Computed values

Calculations on lacunar spinel GaV₄Se₈ (space group F-43m) with rVV10 yield a V spin magnetic moment m_s of 1.17 μ_B. With PBE, we obtain for trippkeite CuAs₂O₄ a bulk elastic modulus of 15 GPa. With r²SCAN+rVV10, we obtain for delafossite CuInO₂ a cohesive energy of 4.48 eV/atom. With revPBE+D3, we obtain for Ca1 P2 Zn2 (space group P-3m1) an a-axis lattice constant of 3.960 Å and a c-axis length of 6.659 Å. Experiment gives Ca1 P2 Zn2 (P-3m1) a = 4.038, c = 6.836 Å (CaAl2Si2 type, X-ray diffraction). Calculations on I1 S1 Sc1 (space group Pmmn) with BEEF-vdW yield a mean atomic volume of 32 Å³ per atom. Calculations on Nb1 Se3 (space group P2₁/m) with rev-vdW-DF2, Reuss's bound, as under hydrostatic pressure yield a bulk elastic modulus of 41 GPa. With r²SCAN0, we obtain for skutterudite RhAs₃ a bulk elastic modulus of 144 GPa. When it is measured, the bulk modulus is 130 GPa (skutterudite). Calculations on YCu2 (space group Imma) with r²SCAN+D4 yield an isotropic modulus of rigidity of 19.2 GPa, an isotropic modulus of elasticity E of 53.8 GPa, an isotropic Poisson ratio ν of 0.401, an elastic constant C11 of 140 GPa, an elastic constant C12 of 67.3 GPa and an elastic constant C13 of 98.1 GPa. With revPBE+D3, we obtain for chalcopyrite ZnSnP₂ (space group I-42d) a calculated direct band gap of 1.03 eV. In experiments on ZnSnP2 (I-42d), the band gap is 1.45 eV (chalcopyrite, 300 K, direct, undoped). With revTPSS, we obtain for naquite (FeSi) a magnetization M of 0.0 μB per atom. Experimentally, FeSi (phase not stated) has a saturation moment per atom of 0.1 μB (5 K, disordered alloy, per Fe atom, magnetisation measurements). With BEEF-vdW, we obtain for Cs1 S2 Sb1 (space group P2₁/c) a mean atomic volume of 37 Å³ per atom. As measured, it has a volume of 32.64 Å³/atom (diffraction). Calculations on C2 Ce1 Ni1 (space group Amm2) with revPBE+D3 yield a formation energy per atom of -0.2 eV/atom. With r²SCAN0, we obtain for Ga4 Se7 Sn1 (space group Pc) a calculated direct band gap of 3.63 eV. In the lab, it shows a band gap of 2.55 eV (monoclinic, single crystal). With revPBE, we obtain for Br1 Cu1 Se3 (space group Pmna) (remark: it relaxed far from the starting structure) a bulk elastic modulus of 13 GPa. With vdW-DF2, we obtain for argutite (GeO₂) a mean atomic volume of 10 Å³ per atom. Experimentally, it has a volume of 9.22 Å³/atom (diffraction). Calculations on hexagonal Laves phase ScFe₂ (space group P6₃/mmc) with rev-vdW-DF2 yield a magnetization M of 0.8 μB per atom. Measurements on it find a net moment of 0.967 μB/atom (at 4.2 K, by magnetometry). With r²SCAN, we obtain for L12 ScRh₃ an a-axis lattice constant of 3.897 Å. In the lab, ScRh3 (Pm-3m) shows a = 3.9 Å (Cu3Au type). Calculations on chalcopyrite AgGaSe₂ with MS2 yield a bulk elastic modulus of 57 GPa. Measurements on AgGaSe2 (I-42d) find a bulk modulus of 59.8 GPa (chalcopyrite). With vdW-DF3-opt2, we obtain for ferroelectric NaNO₂ a mean atomic volume of 13 Å³ per atom. Experiment gives it a volume of 13.00 Å³/atom (30 K, diffraction). With LDA, we obtain for Ba1 Mn2 P2 (space group I4/mmm) an elastic constant C33 of 117 GPa, an elastic constant C44 of 60.7 GPa and an elastic constant C66 of 78.3 GPa. With MS2, we obtain for Cl1 Tl1 (space group Pm-3m) a mean atomic volume of 28 Å³ per atom. When Cl1 Tl1 (Pm-3m) is measured, the volume is 29.68 Å³/atom (diffraction). With G0W0@r²SCAN, we obtain for Ga1 K1 Se4 Sn1 (space group I222) (at the r2SCAN+rVV10 geometry) a calculated band gap of 3.3 eV. Measurements on Ga1 K1 Se4 Sn1 (γ, cubic, Pa-3) find a band gap of 2.1 eV. Calculations on Nb1 Rh3 (space group Pm-3m) with r²SCAN0 yield an elastic constant C33 of 501 GPa, an elastic constant C44 of 211 GPa and an elastic constant C66 of 211 GPa. With r²SCAN0, we obtain for Hg3 Te4 Tl2 (space group C2/c) a mean atomic volume of 34 Å³ per atom. In experiments on Hg3 Te4 Tl2 (C2/c), the volume is 31.42 Å³/atom (293 K, diffraction).